Calculated properties

crystal & symmetry & system & theory & remark & volume [Å³ per atom] & measured \\
\hline
W3Mo & R-3m & - & MACE-MPA-0 (machine-learned potential) & - & 15.9 & - \\
trigonal ordered Si0.5Ge0.25Sn0.25 & No. 156 & -3% biaxial strain in the (0001) plane & PET-OMat-S (machine-learned potential) & - & 24.2 & - \\
Co2PtNiSi4 & Pm & - & GFN1-xTB (tight binding) & doubtful: it relaxed to a cell whose proportions differ from the given one's by over 8% & 13.6 & - \\
tetragonal In3PSb2 & No. 139 & at 2 GPa & PET-MAD-S 1.6 (machine-learned potential) & - & 24.9 & - \\
SiO2 & C2221 & - & r²SCAN & - & 14.9 & volume 15.08 Å³/atom (diffraction) \\
hexagonal intermetallic Ni4MgSn & No. 187 & at 10 GPa & PET-MAD-S 1.6 (machine-learned potential) & - & 12.2 & - \\
tetragonal BaTiO3 & No. 99 & -3% biaxial strain in the (100) plane & PBEsol & - & 12.3 & unstrained BaTiO3 (P4mm): volume 12.85 Å³/atom (diffraction) \\
orthorhombic ordered Sn0.5Si0.25Ge0.25O2 & No. 47 & - & PBEsol & - & 10.5 & - \\